Simulation summary

r2SCAN+rVV10 run on Ag2ZnSiS4 in I-4 finished: atomic volume = 20.5 Å³/atom
HSE06 run on AgCu7Ir8Re8S32 in I-42m, #121 finished: theoretical fundamental gap including spin–orbit effects = 0.97 eV, density = 8.10 g/cm³, formation energy ΔEcp relative to the most competing phases = -2 meV atom⁻¹
PBEsol+DMFT at 600 K with a fixed double counting, paramagnetic run on Ti6VFe5N2 in R-3m, double counting: fixed, bands: pbesol, kelvin: 600 finished: PM-state E_gap (DMFT) = 0.0 eV, DMFT mass enhancement 1/Z = 1.70, Sommerfeld coefficient γ per formula unit from DMFT = 82.9 mJ/(mol K²), maximum persistent local magnetic moment along one axis in the paramagnetic state (DMFT) = 0.83 Bohr magnetons, maximum instantaneous local moment along a single axis (DMFT) = 1.98 Bohr magnetons
r2SCAN run on dimanganese phosphide (Mn2P) in Cmcm, #63 finished: atomic volume = 12.8 Å³/atom; vs expt.: Mn2P (P-62m): volume 12.26 Å³/atom (diffraction)
r2SCAN run on ZrCoPd2 in Pc finished: atomic volume = 15.1 Å³/atom
r2SCAN run on YFeCo4 in F-43m, #216 finished: G = 8 GPa, Young's modulus = 23 GPa
r2SCAN run on Mn4PdPt3 in I4/mmm, (112) surface finished: WF = 4.38 eV
r2SCAN run on MnFe2Ni9 in P-3m1, #164 finished: largest local moment = 3.55 Bohr magnetons, saturation magnetization = 1.44 T, magnitude of the spin polarization at the Fermi level = 37 %, lowest energy among non-FM spin configurations, referenced to FM = 73 meV per magnetic atom
r2SCAN run on AgRuTaO5 in Pca21, #29 finished: theoretical energy gap = 0.40 eV
r2SCAN+rVV10 run on GaZrO4 in C2/m, #12 finished: theoretical lowest direct bandgap = 3.18 eV
r2SCAN run on Ta2VN4 in I-4m2, #119 (remark: the magnetic order is undecided) finished: magnetic moment per atom = 0.19 μB/atom
r2SCAN run on Ni3Ga2Ge in Imma, #74 finished: magnetic moment per atom = 0.00 μB/atom